Computed values

Task: estimate the GGA-PBE result for ZrBi (P63/mmc).
Answer: atomic volume 28 Å3/atom
When ZrBi (Cmcm) is measured, the volume is 24.80 Å³/atom (293 K, diffraction).

Q: What does r2SCAN meta-GGA give for Ca<sub>3</sub>LuGeSi<sub>5</sub> (Amm2, orthorhombic)?
A: The atomic volume is 21 Å3/atom.

Task: estimate the r2SCAN meta-GGA result for MgBe2H6 (P1).
Answer: atomic volume 9 Å3/atom

Task: estimate the r2SCAN meta-GGA result for LiMg3Au2 (P4mm).
Answer: atomic volume 18 Å3/atom